Calculated properties

r²SCAN predicts that the β-BaZrF6(110) surface (6.3-Å-thick slab) has an ionization potential (IP) of 8.6 eV.
r2SCAN+D4 predicts that the (11-20) surface of CdZn2S2Se [R3m] (7.9 Å film) has an ionization potential (IP) of 6.1 eV.
HSE12s predicts that a two-dimensional (2D) nanosheet of BiSb2GaTe6 [P1] (1L) (remark: doubtful: this k-mesh is coarse for a metal) has an ionization potential (IP) of 5.5 eV.
BEEF-vdW predicts that the LiSnBr3(11-20) surface [R3c] (14.4-Å-thick slab) has an ionization potential (IP) of 6.6 eV.
r2SCAN+D3(BJ) gives a sheet of SiSTe [P21/c] (1 layer) an ionization potential (IP) of 5.9 eV.
HSE12 predicts that the tetragonal BaO2(100) surface [I4/mmm] (9.4-Å-thick slab) has an ionization potential (IP) of 4.3 eV.
rVV10 predicts that a two-dimensional (2D) nanosheet of SbSeCl [R-3m] (number of layers: 2) has an ionization potential (IP) of 6.0 eV.
rSCAN predicts that a two-dimensional (2D) nanosheet of ordered MoSe0.5Te1.5 [Cm] (number of layers: 2) (remark: doubtful) has an ionization potential (IP) of 5.3 eV.
PBEsol gives a neutral missing selenium atom (v_Se) (site 1 of 2) in a sheet of NbSe2I2 (supercell of 30 atoms) (remark: doubtful) an ionization potential (IP) of 5.1 eV.
HSE03 gives a two-dimensional (2D) nanosheet of ZrMoSe4 [Cm] (number of layers: 2) (remark: doubtful) an ionization potential (IP) of 6.1 eV.
SG4 gives a sheet of Mo3S2Se4 (remark: doubtful) an ionization potential (IP) of 5.2 eV.
HISS+SOC predicts that the (100) surface of RuSeTe [P21/c] (12.3 Å film) has an ionization potential (IP) of 5.4 eV.
HSE06 predicts that the LuBiO3(100) surface [Pnma] (6.1-Å-thick slab) has an ionization potential (IP) of 6.0 eV.
PBEsol predicts that the RbCaCl3(11-20) surface [R3c] (7.5-Å-thick slab) has an ionization potential (IP) of 7.0 eV.
PBEsol gives the Cs2PbSbH(010) surface [P2_1/m] (11.6-Å-thick slab) an ionization potential (IP) of 2.7 eV.
rVV10 predicts that the Ca2MgPAs(110) surface [Cmc2_1] (12.2-Å-thick slab) has an ionization potential (IP) of 3.4 eV.
HSE06 gives the Cs2PdS2(010) surface [Immm] (11.0-Å-thick slab) an ionization potential (IP) of 4.3 eV.
PBEsol+D3(BJ) predicts that the RbK2I3(010) surface [Immm] (10.7-Å-thick slab) has an ionization potential (IP) of 5.6 eV.
HLE16 predicts that the ordered Hg0.5Zn0.5Se(100) surface [Pna2_1] (3.6-Å-thick slab) has an ionization potential (IP) of 7.1 eV.
When Ge2SSe (alloy, Pnma) is measured, the ionisation energy is 5.6 eV (XPS). TASK gives a sheet of Ge2SSe [P21/c] (1 layer) an ionization potential (IP) of 4.7 eV.
HISS predicts that the Zn3STe2(100) surface [Imm2] (12.4-Å-thick slab) has an ionization potential (IP) of 6.3 eV.
WC gives the ScSeS(001) surface [C2/m] (20.2-Å-thick slab) an ionization potential (IP) of 5.0 eV.
HSE06 predicts that the ordered RbCl0.8I0.2(010) surface [C2/m] (9.4-Å-thick slab) has an ionization potential (IP) of 5.9 eV.
r²SCAN gives the Hg4ZnSe2Te3(100) surface [Imm2] (4.4-Å-thick slab) an ionization potential (IP) of 5.2 eV.